CdS (F-43m), on the lattice of CdSe / PBE+D3(BJ) / Hill shear modulus: 18.11 GPa / VRH Young's modulus: 45.36 GPa / C11: 45.58 GPa / C12: 23.01 GPa / C44: 24.87 GPa; vs experiment: unstrained CdS (P63mc): Young's modulus = 45 GPa; unstrained CdS (hexagonal, P63mc): shear modulus = 15 GPa (polycrystal, 293 K)
Fe3Ni2 (P4/mmm), +2% biaxial strain in the (001) plane / PET-OMat-S (machine-learned potential) / strain energy: 5.508 meV atom⁻¹ / average in-plane stress (tensile positive): 3.745 GPa
In₄AlP₄As (Imm2, no. 44) / DFT-LDA / bulk modulus K: 72 GPa
Hg₆Si₂O₇ (C2/m, no. 12), +1% biaxial strain in the (010) plane / HSE06@PBE / computed energy gap: 1.93 eV
Mo₂Se₃Te (P3m1, no. 156), +1.2% biaxial strain in the (0001) plane / PBE+D3(BJ) / volume: 21.2 Å³ per atom
HfTiN2 (P-6m2) / GGA-PBE / cell length a: 3.064 Å / cell length c: 5.292 Å / ρ_calc: 9.820 g/cm3 / mean NN distance: 2.194 Å
Hg₃ZnS₂Se₂ (I4/mmm, no. 139) / PET-OMAD-S (machine-learned potential) / lowest optical phonon frequency at Γ (imaginary shown as negative): 34.65 cm-1
TaO2F (P4/mmm), -2.4% uniaxial strain along [001] / GGA-PBE / cell length a: 3.891 Å / cell length c: 4.010 Å / ρ_calc: 6.344 g/cm3 / mean NN distance: 1.960 Å / minimum first-shell coordination distance d_min of F: 2.005 Å / largest F–ligand distance in the first coordination shell: 2.005 Å
Si₂GeSn (P-6m2, no. 187), +2.4% biaxial strain in the (0001) plane, other dimensions held / optB88-vdW / average DOS within approximately ±0.2 eV of the Fermi level: 0.112 states/eV per atom
SnSi₄Ge₅ (I-4m2, no. 119), +2% uniaxial strain along [001] / GGA-PBEsol / mean lateral strain ε_lat: -0.540 %
NbWAl₁₀ (P312, no. 149), -0.75% biaxial strain in the (0001) plane / revTPSS (remark: doubtful) / average DOS within approximately ±0.4 eV of the Fermi level: 0.304 states/eV per atom
PbZnO₂ (P4/nmm, no. 129), +2% biaxial strain in the (001) plane / GGA-PBEsol / out-of-plane strain ε⊥ for the (001) orientation: -2.078 %
LaTaP2Br2 (R-3m) / GGA-PBE / ρ_calc: 6.012 g/cm3 / mean NN distance: 2.674 Å / cell length a: 4.959 Å / cell length c: 21.07 Å / average nearest-neighbor distance at the 6-coordinate Br site: 2.914 Å
beta-Si3N4 (P63/m), -0.5% uniaxial strain along [0001] / DFT-LDA / hole eff. mass (directional harmonic avg.): 0.977 mₑ
SrCaFe₂O₆ (P4/mmm, no. 123) / SevenNet-l3i5 (machine-learned potential) / volume: 11.6 Å³ per atom
Li₃PS₂Se₂ (Fmm2, no. 42) / GGA-PBE (remark: doubtful: the cell's symmetry or starting geometry may have kept it from a lower structure) / cell length a: 8.979 Å / b: 9.192 Å / cell length c: 8.434 Å / ρ_calc: 2.613 g/cm3 / mean NN distance: 2.268 Å
Pd₂InGe (Pmn2₁, no. 31) / PET-OMAD-S (machine-learned potential) / Hill shear modulus: 37.50 GPa / VRH Young's modulus: 101.9 GPa / Voigt-Reuss-Hill Poisson ratio ν_VRH: 0.359 / longitudinal sound velocity vl (polycrystalline): 4.185 km s⁻¹ / speed of sound (shear waves, polycrystal): 1.964 km s⁻¹ / Debye temperature from elastic wave velocities: 255.5 K
GaAlN₂ (P3m1, no. 156), P3m1 order with 12% unlike pairs / PBEsol+D3 (remark: doubtful: it includes the strain energy of another functional's geometry) / formation enthalpy: -1.03 eV/atom
Li₃SbO₄ (I4/mmm, no. 139), +0.8% biaxial strain in the (001) plane / HSEsol / computed smallest valence-to-conduction band gap at the same k-point: 3.835 eV
In₂AlAs₃ (I-4m2, no. 119), -1% uniaxial strain along [110] / HSE06@PBE / computed smallest valence-to-conduction band gap at the same k-point: 0.910 eV
TiNbGe₄ (F222, no. 22) / PET-OMAD-S (machine-learned potential) / formation enthalpy: -0.49 eV/atom
AlSiGeTaO₈ (I-4m2, no. 119), -0.5% biaxial strain in the (001) plane / r²SCAN / volume: 10.0 Å³ per atom
spinel CdCr2Se4 (Fd-3m) / SCAN / largest single-site spin moment (m_max): 2.858 Bohr magnetons
YAlO₃ (R32, no. 155) / optB88-vdW (remark: doubtful) / hole eff. mass (directional harmonic avg.): 1.764 mₑ
Ag2Se (I4/mmm) / GGA-PBEsol / formation enthalpy: 0.01 eV/atom; vs experiment: Ag2Se (P212121): formation enthalpy = -42.8 kJ/mol (at 298 K, by solid-state galvanic cell measurements)
LuGaN₂ (P4/mmm, no. 123) / GGA-PBE / computed energy gap: 0.00 eV
HfZrSi₂O₈ (I-4, no. 82) / HSE / computed energy gap: 6.19 eV
Ge₄SSe₃ (Pm, no. 6) / DFT-LDA / electron effective mass m*: 0.23 mₑ
spinel FeNi₂S₄, -0.75% biaxial strain in the (111) plane / GGA-PBEsol / average DOS within approximately ±0.4 eV of the Fermi level: 0.537 states/eV per atom / strain energy: 1.075 meV atom⁻¹ / average in-plane stress (tensile positive): -1.486 GPa
ScGaAl2N4 (Pm) / GGA-PBEsol / total (electronic + ionic) dielectric constant: 10.7
ZrVN2 (Pmm2), on the lattice of NbVN2 / GGA-PBE / average DOS within approximately ±0.2 eV of the Fermi level: 0.666 states/eV per atom / average electron speed at the Fermi level: 2.467 10⁵ m/s
MnBi₂Se₂Te₂ (R3m, no. 160), +1% biaxial strain in the (0001) plane / PBE+D3(BJ) / volume: 28.1 Å³ per atom